Calculated properties

formula  symmetry  case  measured  method  remark  result
tetragonal Hg<sub>2</sub>Cd<sub>3</sub>Se<sub>5</sub>  No. 119  -  -  r²SCAN+SOC  -  computed smallest direct gap 0.184 eV
B3 AlSb  -  -1% axial strain in the [110] direction  unstrained AlSb (F-43m): volume 28.86 Å³/atom (diffraction)  DFT (PBEsol)  -  volume 29 Å³/atom
quartz (SiO<sub>2</sub>)  No. 154  (0001) in-plane biaxial strain of +1%  unstrained SiO2 (low-quartz, P3121): thermal conductivity 7.6 W/(m K) (298 K, average over crystal directions); unstrained SiO2 (quartz, P3121): thermal conductivity 7.24 W/(m K) (single crystal, in the basal plane, 273 K), thermal conductivity 10 W/(m K) (single crystal, along c, 300 K)  PET-OMAD-S (machine-learned potential)  -  isotropic average of the lattice thermal conductivity tensor at room temperature 4.683 W/mK; basal-plane (⊥ c) lattice thermal conductivity at room temperature 3.744 W/mK; lattice thermal conductivity κ<sub>L</sub> along c at room temperature 6.560 W/mK; κ<sub>l</sub>,avg (300 K, no isotope scattering) 4.691 W/mK
triclinic V<sub>2</sub>Zn<sub>3</sub>O<sub>8</sub>  No. 2  -  V2Zn3O8 (Cmce): band gap 2.96 eV (powder, UV-vis absorption edge with integrating sphere)  PBE0  -  computed E<sub>gap</sub> 5.0 eV
tetragonal Rh<sub>3</sub>Ta<sub>2</sub>Y  No. 123  -  -  r²SCAN+SOC  -  volume 18 Å³/atom
monoclinic GaSc<sub>5</sub>N<sub>6</sub>  No. 10  -  -  HSE12  -  computed E<sub>gap</sub> 1.7 eV
orthorhombic AlIn<sub>2</sub>ScN<sub>4</sub>  No. 65  at 1.5 gigapascals  -  MACE-MPA-0 (machine-learned potential)  -  volume 11 Å³/atom
monoclinic Ni<sub>2</sub>Co<sub>2</sub>Ru  No. 12  -  -  PBEsol+SOC  -  density of electronic states g(E) within roughly 0.4 eV on either side of the Fermi level 1.342 states/eV per atom; largest local magnetic moment (spin contribution) 1.680 Bohr magnetons; largest orbital moment magnitude on any atom 0.078 Bohr magnetons
In4GaAsSb4  Imm2  -2.4% biaxial strain in the (001) plane  -  r2SCAN meta-GGA  without LO-TO splitting  highest Γ-point phonon frequency 217 cm^-1
cubic Zn<sub>3</sub>Ca  No. 221  -  -  r2SCAN meta-GGA  -  density of electronic states g(E) within roughly 0.2 eV on either side of the Fermi level 0.499 states/eV per atom; mean Fermi speed 8.272 10⁵ m/s; direction-averaged Drude plasma frequency 7.827 eV; bulk resistivity × MFP, directional mean 8.059 10⁻¹⁶ Ω m²
trigonal Au<sub>3</sub>FrS<sub>2</sub>  No. 164  -  -  DFT (PBEsol)  -  formation enthalpy -0.4 eV atom⁻¹
monoclinic In<sub>2</sub>Cu<sub>3</sub>  No. 12  -  -  HSE06 hybrid DFT  -  computed E<sub>gap</sub> 0.0 eV
ZrGa2-type Al<sub>2</sub>Ti  -  -  -  DFT-LDA  without LO-TO splitting  highest Γ-point phonon frequency 364 cm^-1
trigonal W<sub>3</sub>Ta<sub>2</sub>Ti  No. 164  -  -  EAM (force field)  -  B<sub>0</sub> 211 GPa
NiPd3In4  Im-3m  -  -  SCAN  doubtful: it includes the strain energy of another functional's geometry  formation enthalpy -0.4 eV atom⁻¹
tetragonal RuW  No. 131  -  -  HSE06 hybrid DFT  -  density of electronic states g(E) within roughly 0.2 eV on either side of the Fermi level 0.736 states/eV per atom